Calculated properties

formula & space group & case & functional & remark & average volume per atom [Å^3/atom] & experiment \\
\hline
LaRuCoAs$_{2}$ & I-4m2, No. 119 & - & PBEsol & - & 17.8 & - \\
WC-type hafnium monosulfide & - & (11-20) in-plane biaxial strain of +2.4% & mBEEF & - & 17.2 & - \\
SrPtO$_{3}$ & Imma, No. 74 & (100) in-plane biaxial strain of -1% & MACE-MPA-0 (machine-learned potential) & - & 13.0 & - \\
cesium zinc bismuth arsenide CsZn4BiAs2 & P4/mmm, no. 123 & under uniaxial strain of +1% in the [001] direction & HISS & - & 25.7 & - \\
SrCaF$_{4}$ & I4$_{1}$/amd, No. 141 & - & MS0 & - & 15.0 & - \\
In$_{2}$TeSeH$_{2}$ & P-6m2, No. 187 & - & LDA & - & 17.0 & - \\
Al$_{2}$Se$_{3}$ (aluminium selenide) & Cc, No. 9 & (001) in-plane biaxial strain of +1% & PET-MAD-S 1.6 (machine-learned potential) & - & 25.8 & unstrained Al2Se3 (Cc): volume = 24.63 Å³/atom (diffraction) \\
Pb$_{4}$ZnS$_{5}$ & I4, No. 79 & - & r2SCAN+rVV10+SOC & - & 24.5 & - \\
V$_{5}$Ga & Cmmm, No. 65 & - & SOGGA & - & 13.1 & - \\
MgRu$_{2}$Al$_{3}$ & P4/mmm, No. 123 & - & HSE06 & - & 14.7 & - \\
Mg3AsBr3 & Pm & - & PET-OMAD-S+D3(BJ) (machine-learned potential) & doubtful: it relaxed to a cell whose proportions differ from the given one's by over 8% & 28.1 & - \\
Sr$_{3}$CaBr$_{8}$ & I4/mmm, No. 139 & - & WC & - & 31.3 & - \\
HfAgSn2 & P4/mmm & - & PET-OMAD-S (machine-learned potential) & - & 20.6 & - \\
HgTe (mercuric telluride) & Pmmn, No. 59 & - & Stillinger-Weber (force field) & - & 38.7 & HgTe (F-43m): volume = 34.01 Å³/atom (diffraction) \\
In$_{2}$Se (diindium selenide) & P-3m1, No. 164 & (11-20) in-plane biaxial strain of -0.5% & optB86b-vdW & - & 27.5 & - \\
Ba$_{2}$Au$_{2}$Sn & Immm, No. 71 & (100) in-plane biaxial strain of +1.5% & r2SCAN & - & 31.0 & - \\
Al$_{8}$NP$_{7}$ & P-4m2, No. 115 & - & PET-OMat-S (machine-learned potential) & - & 19.2 & - \\
InVO4 & I41/a & - & PBEsol & - & 10.9 & InVO4 (Cmcm): volume = 13.53 Å³/atom (diffraction) \\
infinite-layer SrCuO$_{2}$ & P4/mmm, No. 123 & uniaxial [100] strain of +2.25% & PBEsol & - & 13.1 & - \\
Ca$_{3}$MgRh$_{4}$N$_{4}$ & I-42m, No. 121 & - & PET-MAD-S 1.6 (machine-learned potential) & - & 15.0 & - \\
BiTaO4 & I41/a & - & r2SCAN & - & 13.4 & BiTaO4 (Pnna): volume = 13.72 Å³/atom (diffraction) \\
V2GaC & P63/mmc & +2.4% uniaxial strain along [11-20] & PET-OMat-S (machine-learned potential) & - & 12.2 & - \\
MnGaGe & P4/nmm, No. 129 & uniaxial [100] strain of -0.8% & AM05 & - & 14.4 & - \\
Y2ZnIn & Fm-3m & +1.5% biaxial strain in the (110) plane & PBEsol & - & 24.3 & - \\